First-principles data

* HgCl2 [Pnma], +4.5% biaxial strain in the (100) plane, other dimensions held: RS-DDH theoretical minimum direct band gap 5.759 eV; vs experiment: unstrained HgCl2 (Pnma): optical gap = 4.45 eV (300 K, optical absorption edge)
* C4O6 [P21/c]: CAM-B3LYP theoretical minimum direct band gap 8.094 eV
* C12H12N2Se2 [P-1], at 3 GPa: B3PW91 theoretical minimum direct band gap 3.255 eV
* lithium lanthanum selenide LiLaSe2 [R-3m]: hybrid DFT (HSE06) theoretical minimum direct band gap 3.270 eV, directionally averaged hole effective mass (harmonic mean) 0.755 m0
* PtSSe [P63mc], on the lattice of HfSSe: revPBE0 theoretical minimum direct band gap 2.518 eV
* C4H7BrINTe2 [Cc]: ωB97X theoretical minimum direct band gap 7.315 eV
* perovskite CsCaH3 [Pm-3m]: DFT (PBEsol) theoretical minimum direct band gap 2.883 eV
* antiperovskite Sr3SnO [Pm-3m], +1.5% shear strain between [110] and [001]: SOGGA11-X theoretical minimum direct band gap 1.452 eV, E_strained − E_unstrained 0.848 meV per atom, shear stress component 0.665 GPa
* C24H10F24N10Co2 [P-1]: hybrid DFT (HSE06) theoretical minimum direct band gap 4.228 eV
* Sr2Pd2TeSeO12 [C2]: hybrid DFT (HSE06) theoretical minimum direct band gap 3.496 eV, directionally averaged hole effective mass (harmonic mean) 2.775 m0
* Ga2TeSe4 [I4/m], +2% uniaxial strain along [001]: DFT (r2SCAN) theoretical minimum direct band gap 2.073 eV
* C4H4Cl2HgN2 [C2/c]: HSE06+D3(BJ) theoretical minimum direct band gap 3.712 eV, VRH shear modulus G 4.46 GPa, Young's modulus E in the Hill approximation 12.17 GPa, Poisson's ratio (Voigt–Reuss–Hill average) 0.366, longitudinal sound velocity vl (polycrystalline) 2.472 km/s, vt (polycrystal) 1.137 km/s
* Al4CO4 (aluminum tetraoxycarbide) [Cmc21]: r2SCANh theoretical minimum direct band gap 5.187 eV, median optical transition energy 10.56 eV
* SiGe [P-6m2], +0.75% biaxial strain in the (10-10) plane: hybrid DFT (HSE06) theoretical minimum direct band gap 1.423 eV, E_strained − E_unstrained 1.430 meV per atom, half-trace of the in-plane stress tensor (compression negative) 1.496 GPa
* SnPt2S4Se2 [P3m1]: PBEsol0 theoretical minimum direct band gap 2.138 eV, median optical transition energy 4.338 eV
* CsRb3Pt2Sb4 [Amm2]: hybrid DFT (HSE06) theoretical minimum direct band gap 1.314 eV
* C10H4N2S2 [P21/c], +1% biaxial strain in the (010) plane: DFT (LDA) theoretical minimum direct band gap 1.862 eV
* C26H18Se2 [P-1], at 0.5 GPa: DD-PBE0 theoretical minimum direct band gap 3.487 eV
* ordered Mg0.5Cd0.25Zn0.25S [P3m1], +2.4% biaxial strain in the (0001) plane: evGW@r2SCAN theoretical minimum direct band gap 3.719 eV
* ordered Zr0.25Ti0.75O2 [Pm], +1.2% uniaxial strain along [010]: hybrid DFT (HSE06) theoretical minimum direct band gap 4.188 eV
* BaLuTe2F [P4/mmm]: WC theoretical minimum direct band gap 0.832 eV
* In3Ga2PAs4 [Cm]: DFT (r2SCAN) theoretical minimum direct band gap 0.474 eV
* In5Ga2PSb6 [R3m]: revPBE0 theoretical minimum direct band gap 0.527 eV
* BiSbO4 (bismuth antimonate) [I41/amd], on the lattice of BiVO4: DSH theoretical minimum direct band gap 4.119 eV